Calculated properties

DFT-LDA run on Cu2MnSiSSe3 [Cm], in the Cu2CdSiSSe3 lattice finished: magnetic moment = 0.62 μB/atom
r2SCAN meta-GGA run on NbFe2Ni5 [I4/mmm], in the CrFe2Ni5 lattice (remark: doubtful: it relaxed to a cell whose proportions differ from the given one's by over 8%) finished: magnetic moment = 0.82 μB/atom
r2SCAN meta-GGA run on Fe3Co4Si [I4/mmm] finished: magnetic moment = 1.94 μB/atom
DFT-LDA run on Fe2Pd3Pt2Ni [Pmm2] finished: magnetic moment = 0.95 μB/atom
MS2 run on ZrMnRhGe [F-43m], in the TiMnRhGe lattice finished: magnetic moment = 0.00 μB/atom
HSE06 hybrid DFT run on SrCoCuZn [R3m] finished: magnetic moment = 0.45 μB/atom
DFT-LDA run on Fe [Fm-3m], +0.5% axial strain in the [111] direction (remark: doubtful) finished: magnetic moment = 0.27 μB/atom; vs lab value: unstrained Fe (Im-3m): saturation moment per atom 2.22 μB (magnetization)
r2SCAN meta-GGA run on PdFe2CoNi [P4mm] finished: magnetic moment = 1.76 μB/atom
DFT (PBEsol) run on Ir3Co4 [Immm], external pressure of 3 GPa finished: magnetic moment = 0.55 μB/atom
DFT-LDA run on Cr2CdC [Cm], spins 120° spiral (remark: doubtful) finished: magnetic moment = 0.00 μB/atom
HSE06 hybrid DFT run on MgNi2O3 [Immm] finished: magnetic moment = 0.67 μB/atom
DFT (PBEsol) run on Fe5Co3PtNi [P4mm] finished: magnetic moment = 1.95 μB/atom
TM run on UCu2P2 [P-3m1], +2.25% biaxial strain in the (10-10) plane finished: magnetic moment = 0.40 μB/atom
PBEsol+SOC run on Nd3FeSn [Pm-3m] (remark: doubtful) finished: magnetic moment = 1.89 μB/atom
r2SCAN meta-GGA run on La2MnFe3As4 [P-4m2] (remark: not the ground state) finished: magnetic moment = 0.98 μB/atom
DFT-LDA run on Li2RuO3 [C2/c], C2-ordered, unlike-pair fraction 56% finished: magnetic moment = 0.17 μB/atom